Calculated properties

Task: estimate the PET-OMAD-S (machine-learned potential) result for MoNb₂CN₂ (P3m1) (remark: without LO-TO splitting).
Answer: top zone-centre optical mode 662 cm^-1

Q: What does PET-MAD-S 1.6 (machine-learned potential) give for CdZnO₂ (P3m1) (+4.5% biaxial strain in the (0001) plane, other dimensions held) (remark: without LO-TO splitting)?
A: The top zone-centre optical mode is 483 cm^-1.

Q: What does DFT (PBE) give for α-LiAlO₂ (at 3 GPa) (remark: without LO-TO splitting)?
A: The top zone-centre optical mode is 712 cm^-1.

Q: What does DFT (PBEsol) give for Li2TaSbO6 (R3) (remark: without LO-TO splitting)?
A: The top zone-centre optical mode is 824 cm^-1.

Task: estimate the PET-OMat-S (machine-learned potential) result for Ru2PtNi (P3m1) (remark: without LO-TO splitting).
Answer: top zone-centre optical mode 271 cm^-1

Task: estimate the SevenNet-l3i5 (machine-learned potential) result for Cd₂PtZn (P4/mmm) (remark: without LO-TO splitting).
Answer: top zone-centre optical mode 190 cm^-1

Task: estimate the MACE-MPA-0 (machine-learned potential) result for Sr₃CuFe₂O₆ (P4/mmm) (remark: without LO-TO splitting).
Answer: top zone-centre optical mode 422 cm^-1

Q: What does GFN1-xTB (tight binding) give for fluorite-type NiSi₂ (-2% uniaxial strain along [001]) (remark: without LO-TO splitting)?
A: The top zone-centre optical mode is 218 cm^-1.

Q: What does PBE+D3(BJ) give for WMoS2Se2 (Cm) (+2.4% shear strain between [010] and [001]) (remark: without LO-TO splitting)?
A: The top zone-centre optical mode is 429 cm^-1.

Q: What does DFT (LDA) give for MgPb (P4/mmm) (+1.2% biaxial strain in the (001) plane) (remark: doubtful; without LO-TO splitting)?
A: The top zone-centre optical mode is 168 cm^-1.

Q: What does DFT (LDA) give for AlSiGeNbO₈ (I4̄m2) (remark: without LO-TO splitting)?
A: The top zone-centre optical mode is 1020 cm^-1.

Q: What does bond-order (force field) give for wurtzite CdSe (P63mc) (-0.8% biaxial strain in the (11-20) plane) (remark: without LO-TO splitting)?
A: The top zone-centre optical mode is 231 cm^-1.

Q: What does DFT (LDA) give for a freestanding sheet of MoSe₂ (+2.4% uniaxial strain in its plane, at right angles to a shortest lattice vector, other dimensions held) (remark: without LO-TO splitting)?
A: The top zone-centre optical mode is 356 cm^-1.

Task: estimate the DFT (PBEsol) result for cubic Laves phase LuCo2 (Fd-3m) (remark: without LO-TO splitting).
Answer: top zone-centre optical mode 279 cm^-1

Q: What does GFN1-xTB (tight binding) give for 4H-Ge (P6₃/mmc) (remark: without LO-TO splitting)?
A: The top zone-centre optical mode is 228 cm^-1.
In experiments on Ge (diamond cubic, Fd-3m), the highest zone-centre phonon is 300.5 cm⁻¹ (300 K, micro-Raman spectroscopy).

Task: estimate the DFT (LDA) result for gamma-CuBr (F-43m) (+1.6% uniaxial strain along [110]) (remark: doubtful: the cell may not be fully relaxed; without LO-TO splitting).
Answer: top zone-centre optical mode 164 cm^-1
As measured, unstrained CuBr (F-43m) has a highest zone-centre phonon of 138 cm⁻¹ (single crystal, 80 K, Raman).

Q: What does MACE-MPA-0 (machine-learned potential) give for EuVO2S (P4/mmm) (remark: without LO-TO splitting)?
A: The top zone-centre optical mode is 427 cm^-1.

Q: What does PBE+D3(BJ) give for 2H-WSe₂ (+3% biaxial strain in the (0001) plane, other dimensions held) (remark: without LO-TO splitting)?
A: The top zone-centre optical mode is 296 cm^-1.
Experimentally, unstrained WSe2 (P63/mmc) has a highest zone-centre phonon of 310 cm⁻¹ (resonant Raman scattering).

Task: estimate the DFT (PBE) result for hexagonal MoP (-2.4% biaxial strain in the (0001) plane) (remark: without LO-TO splitting).
Answer: top zone-centre optical mode 414 cm^-1
As measured, unstrained MoP (P-6m2) has a highest zone-centre phonon of 409 cm⁻¹ (single crystal, Raman at room temperature).

Q: What does DFT (PBEsol) give for cubic BAs (remark: without LO-TO splitting)?
A: The top zone-centre optical mode is 695 cm^-1.
In the lab, it shows a highest zone-centre phonon of 698 cm⁻¹ (zinc blende, single crystal, 294 K, Raman spectroscopy).

Q: What does SevenNet-0 (machine-learned potential) give for AuGaAlSb3 (Imm2) (remark: without LO-TO splitting)?
A: The top zone-centre optical mode is 292 cm^-1.

Task: estimate the bond-order (force field) result for Cd₂SeTe (R3m) (+1.2% biaxial strain in the (0001) plane) (remark: without LO-TO splitting).
Answer: top zone-centre optical mode 212 cm^-1

Q: What does DFT (LDA) give for InTe (R3m) (on the lattice of InSe) (remark: without LO-TO splitting)?
A: The top zone-centre optical mode is 246 cm^-1.

Task: estimate the MACE-MPA-0 (machine-learned potential) result for L12 FeCu₃ (Pm3̄m) (remark: not the ground state; without LO-TO splitting).
Answer: top zone-centre optical mode 226 cm^-1